{"compound": "LiIrS2", "space_group": "P-3m1", "method": "DFT-r2SCAN", "mean atomic volume [Å³ per atom]": 15.9}
{"compound": "Pb7CdTe8", "space_group": "Pmmm", "method": "DFT-PBEsol", "lowest zone-center optical phonon frequency (negative if imaginary) [cm-1]": -38.01}
{"compound": "BaPd2Al", "space_group": "Pmmn", "method": "DFT-r2SCAN", "bulk resistivity at room temperature [μΩ cm]": 16.0}
{"compound": "NiO", "space_group": "No. 166", "system": "-0.75% uniaxial strain along [11-20]", "method": "MS0", "highest spin magnetic moment among all atomic sites [μB]": 1.599, "lab value": "unstrained NiO (NaCl type, rhombohedrally distorted, R-3m): ordered moment = 1.8 μB (for Ni)"}
{"compound": "BAl₃PSb₃", "space_group": "No. 160", "method": "DFT-r2SCAN", "lowest zone-center optical phonon frequency (negative if imaginary) [cm-1]": 44.89}
{"compound": "chalcopyrite ZnGeAs2", "space_group": "I-42d", "method": "SevenNet-0 (machine-learned potential)", "lowest zone-center optical phonon frequency (negative if imaginary) [cm-1]": 67.35}
{"compound": "ordered Sn₀.₂₅Si₀.₇₅", "space_group": "No. 59", "system": "-0.75% biaxial strain in the (010) plane", "method": "OFR2", "E_strained − E_unstrained [meV atom⁻¹]": 1.615, "⟨σ∥⟩ (tension positive) [GPa]": -1.284}
{"compound": "Hf₂SnSSe₅", "space_group": "No. 156", "system": "+2.4% uniaxial strain along [11-20]", "method": "HSE06+D3(BJ)", "calculated energy gap [eV]": 0.98}
{"compound": "CuAgO", "space_group": "No. 63", "method": "DFT-r2SCAN", "calculated energy gap [eV]": 0.96}
{"compound": "InGa₅P₄As₂", "space_group": "No. 156", "system": "on the lattice of InAl5P4As2", "method": "PET-OMat-S (machine-learned potential)", "remark": "without LO-TO splitting", "maximum zone-center phonon frequency (no LO-TO splitting) [cm-1]": 360}
{"compound": "wurtzite CdSe", "space_group": "No. 186", "system": "-0.75% uniaxial strain along [11-20]", "method": "DFT-HSE06", "calculated energy gap [eV]": 1.55, "lab value": "unstrained CdSe (wurtzite, P63mc): band gap = 1.73 eV (at Γ)"}
{"compound": "Y2ZnNi3", "space_group": "R-3m", "method": "DFT-r2SCAN", "mean atomic volume [Å³ per atom]": 15.9}
{"compound": "zinc-blende AlN", "system": "at 6 GPa", "method": "DFT-PBEsol", "κl,avg (300 K) [W/mK]": 335.5, "directionally averaged lattice thermal conductivity at room temperature without isotope scattering [W/mK]": 336.2, "lab value": "AlN (P63mc) at ambient pressure: thermal conductivity = 180 W/(m K) (ceramic, sintered)"}
{"compound": "Zr₄PdAu", "space_group": "No. 123", "method": "DFT-HSE06", "incompressibility [GPa]": 128}
{"compound": "NaAgPbCdCl₆", "space_group": "No. 146", "method": "DFT-r2SCAN", "ω_max(Γ) of the simulation cell [cm-1]": 246.3, "mixing enthalpy with respect to R3 Na₂PbCdCl₆ and R3 Ag₂PbCdCl₆ [meV atom⁻¹]": 0.416}
{"compound": "SrPbF₆", "space_group": "No. 166", "method": "DFT-HSE06", "lowest zone-center optical phonon frequency (negative if imaginary) [cm-1]": -59.13}
{"compound": "MgPdCuGa", "space_group": "No. 216", "method": "DFT-r2SCAN", "remark": "without LO-TO splitting", "maximum zone-center phonon frequency (no LO-TO splitting) [cm-1]": 285}
{"compound": "CaSc₂TiO₆", "space_group": "No. 148", "method": "BLYP", "remark": "doubtful", "electron band mass [m_0]": 3.76}
{"compound": "CaBe₂P₂", "space_group": "No. 164", "method": "DFT-r2SCAN", "formation energy from the elements [eV/atom]": -0.85}
{"compound": "Ba₂ZnSeO₆", "space_group": "No. 225", "method": "DFT-r2SCAN", "mean atomic volume [Å³ per atom]": 12.7}
{"compound": "LaCN2Br", "space_group": "P21/m", "method": "DFT-PBEsol", "lowest zone-center optical phonon frequency (negative if imaginary) [cm-1]": 76.56, "ε∞ (isotropic average)": 5.285, "polarization-averaged long-wavelength refractive index": 2.299}
{"compound": "Rh₂NiZn₄", "space_group": "No. 139", "method": "DFT-HSE06", "mean atomic volume [Å³ per atom]": 14.4}
{"compound": "RbReCl₆", "space_group": "No. 148", "method": "DFT-PBEsol", "incompressibility [GPa]": 11}
{"compound": "ordered W₀.₅Mo₀.₅Co", "space_group": "No. 65", "method": "AM05", "near-Fermi-level density of states (DOS, window half-width ≈ 0.2 eV) [states/eV per atom]": 0.670, "unscreened plasma energy averaged over polarisation directions [eV]": 6.367, "direction-averaged ρλ [10⁻¹⁶ Ω m²]": 7.482}
{"compound": "ordered In₀.₅Al₀.₂₅Ga₀.₂₅P₀.₅Sb₀.₅", "space_group": "No. 8", "method": "optB86b-vdW", "remark": "doubtful: it includes the strain energy of another functional's geometry", "formation energy from the elements [eV/atom]": -0.18}
{"compound": "Zn3TeN4", "space_group": "I-42m", "method": "DFT-r2SCAN", "formation energy from the elements [eV/atom]": 0.14}
{"compound": "zinc-blende GaN", "method": "rMS-RPBEl", "mean atomic volume [Å³ per atom]": 11.5, "lab value": "GaN (P63mc): volume = 11.52 Å³/atom (diffraction)"}
{"compound": "LaLu₂NO₂", "space_group": "No. 164", "method": "DFT (LDA)", "near-Fermi-level density of states (DOS, window half-width ≈ 0.2 eV) [states/eV per atom]": 0.209}
{"compound": "Zr3CuAu2Ga3Sn3", "space_group": "P-1", "system": "-2% biaxial strain in the (010) plane", "method": "MS-PBEl", "near-Fermi-level density of states (DOS, window half-width ≈ 0.4 eV) [states/eV per atom]": 0.406}
{"compound": "CdAlAsO", "space_group": "Pca21", "method": "GW (G0W0 from r²SCAN)", "calculated energy gap [eV]": 1.19}
{"compound": "MgGa₂PbN₄", "space_group": "No. 25", "method": "DFT-HSE06", "calculated direct gap Eg,dir [eV]": 1.058}
{"compound": "Zn₂Ge₂Bi₃As", "space_group": "No. 5", "method": "PET-OMAD-S (machine-learned potential)", "mean atomic volume [Å³ per atom]": 28.7}